Simulation summary

With DFT-HSE06, we obtain for BeCdSSe (P3m1) a calculated smallest valence-to-conduction band gap at the same k-point of 1.840 eV.
Calculations on CMo2 (P-3m1) with DFT-r2SCAN yield a D_calc of 9.037 g/cm³, an average nearest-neighbor distance of 2.111 Å, a unit-cell parameter a of 3.052 Å, a cell parameter along the c axis of 4.644 Å and an avg. NN distance at the Mo site (3 neighbors) of 2.111 Å. In the lab, CMo2 (P-3m1) shows a density of 9.06 g/cm³ (Mo2C type, hexagonal, x-ray) and a = 3.002, c = 4.729 Å (Mo2C type, pseudohexagonal).
Calculations on MnCoPtNi intermetallic (Pmmm) (+1.5% biaxial strain parallel to (001)) with MVS yield an electronic DOS in a window of about ±0.2 eV centered on the Fermi energy of 0.966 states/eV per atom, a Fermi-surface average of v_F of 3.154 10⁵ m/s, a spin polarization around the Fermi energy of -66.90 % and a max. atomic spin moment m_s of 3.705 Bohr magnetons.
Calculations on Gd2La2N3O (Pm) with DFT-r2SCAN (remark: doubtful: the cell and its end members may not have kept one structure) yield an excess enthalpy over a mechanical mixture of R-3m GdLaO2 and R-3m GdLaN2 of -65.83 meV/atom.
With MS1, we obtain for AlBP2 (Pmc21) a V/N of 15.9 Å³/atom.
Calculations on CSi3 (P-6m2) ((0001)-plane biaxial strain: +2.25%, cell clamped out of plane) with DFT-PBEsol (remark: without LO-TO splitting) yield a highest phonon wavenumber at q = 0 (without LO–TO splitting) of 724 cm-1.
Calculations on NaYIn2Br6 (sodium yttrium indium bromide) (R3) with DFT (LDA) yield a calculated energy gap of 2.95 eV.
With DFT-r2SCAN, we obtain for SbSiTa (P4/nmm) a phonon-limited basal-plane resistivity at 300 K of 25.49 μΩ cm, a phonon-induced electrical resistivity in the c direction at 300 K of 39.53 μΩ cm, an electron-phonon coupling constant λ of 0.159 and an electron mean free path (EMFP) at 300 K of 14.74 nm.
With DFT-r2SCAN, we obtain for PrPdSn intermetallic (P-62m) a net spin moment of 0.73 μB per atom.
Calculations on NbNi2Mg intermetallic (P4/mmm) with SevenNet-0 (machine-learned potential) yield a lowest optical phonon frequency at Γ (imaginary shown as negative) of 141.2 cm-1.
With DFT-HSE06, we obtain for MgS (P63mc) (at 10 GPa) a calculated energy gap of 4.81 eV.
Calculations on Mg2S3TeZn2 (P3m1) (external pressure of 4 GPa) with DFT-HSE06 yield a V/N of 22.2 Å³/atom.
Calculations on Rb2NaIrO6 (rubidium sodium iridium oxide) (Fm-3m) with DFT (LDA) yield a V/N of 13.9 Å³/atom.
With DFT-HSE06, we obtain for YScC (yttrium scandium carbide) (P2/m) (+1.6% [010] uniaxial strain) a lowest optical phonon frequency at Γ (imaginary shown as negative) of 118.3 cm-1.
Calculations on CaLa2Te3 (P-3m1) with DFT-HSE06 (remark: without LO-TO splitting) yield a highest phonon wavenumber at q = 0 (without LO–TO splitting) of 166 cm-1.
Calculations on As2BiGa4P (I-4) with DFT-PBEsol yield a lowest optical phonon frequency at Γ (imaginary shown as negative) of 58.40 cm-1.
With DFT-PBEsol, we obtain for CaMg5Bi4 intermetallic (P-3m1) a formation energy per atom of -0.41 eV per atom.
Calculations on BaIn2Ga2 intermetallic (I4/mmm) (+3.6% biaxial strain parallel to (110)) with DFT-PBEsol yield a lowest optical phonon frequency at Γ (imaginary shown as negative) of 43.32 cm-1.
Calculations on MgCdZn2Te4 (magnesium cadmium zinc telluride) (P-42m) with DFT-PBEsol yield a highest Γ-point phonon frequency of the simulation cell of 265.0 cm-1.
With DFT-r2SCAN, we obtain for Ag4Al (Immm) (at 15 GPa) an electronic DOS in a window of about ±0.2 eV centered on the Fermi energy of 0.218 states/eV per atom.
Calculations on Bi2TaNbO8 (bismuth tantalum niobium oxide) (C2) with DFT-PBEsol yield a V/N of 13.0 Å³/atom.
Calculations on La3AlS6 (P3m1) with SCAN0 yield a calculated smallest valence-to-conduction band gap at the same k-point of 2.741 eV.
With DFT-HSE06, we obtain for KAgH3 (potassium silver hydride) (I4/mmm) a formation energy per atom of 0.02 eV per atom.
Calculations on ThCr2Si2-type Co2LaP2 (external pressure of 4 GPa) with DFT-r2SCAN yield a net spin moment of 0.25 μB per atom. Experiment gives Co2LaP2 (I4/mmm) a net moment of 0.184 μB/atom (at 2 K, from Arrott plots of the magnetisation, on a single crystal).
Calculations on Sc2Co5IrB4 (scandium cobalt iridium boride) (Cmmm) with DFT-HSE06 yield a V/N of 10.4 Å³/atom.
Calculations on SrCu2GaSn intermetallic (Imm2) with PET-MAD-S 1.6 (machine-learned potential) yield a lowest optical phonon frequency at Γ (imaginary shown as negative) of 73.01 cm-1.
Calculations on In2GaAl3As6 (indium gallium aluminum arsenide) (P3m1) with DFT (LDA) (remark: doubtful: it includes the strain energy of another functional's geometry) yield a formation energy per atom of -0.32 eV per atom.
Calculations on FrKBr2 (francium potassium bromide) (R-3m) with DFT-PBEsol yield an elastic constant C13 of 11.11 GPa, an elastic constant C33 of 19.88 GPa, an elastic constant C44 of 10.65 GPa, a Poisson's ratio from the Hill-averaged bulk and shear moduli of 0.294, a longitudinal wave velocity of the polycrystalline aggregate of 2.281 km s⁻¹ and a polycrystalline transverse sound velocity of 1.232 km s⁻¹.
Calculations on GeI4Si3Te4 (P1) (-0.75% biaxial strain parallel to (010)) with r2SCAN+D3(BJ) (remark: without LO-TO splitting) yield a highest phonon wavenumber at q = 0 (without LO–TO splitting) of 485 cm-1.
Calculations on Mg3MnSe2Te2 (R3m) with LDA+U (remark: not the ground state) yield a net spin moment of 0.62 μB per atom.
With DFT-PBEsol, we obtain for Ca2NiPtGa intermetallic (Imm2) (external pressure of 6 GPa) (remark: without LO-TO splitting) a highest phonon wavenumber at q = 0 (without LO–TO splitting) of 258 cm-1.
With DFT-r2SCAN, we obtain for La2PtAu (Amm2) a unit-cell parameter a of 4.626 Å, a length of lattice vector b of 4.005 Å, a cell parameter along the c axis of 11.43 Å, a D_calc of 10.51 g/cm³ and an average nearest-neighbor distance of 3.086 Å.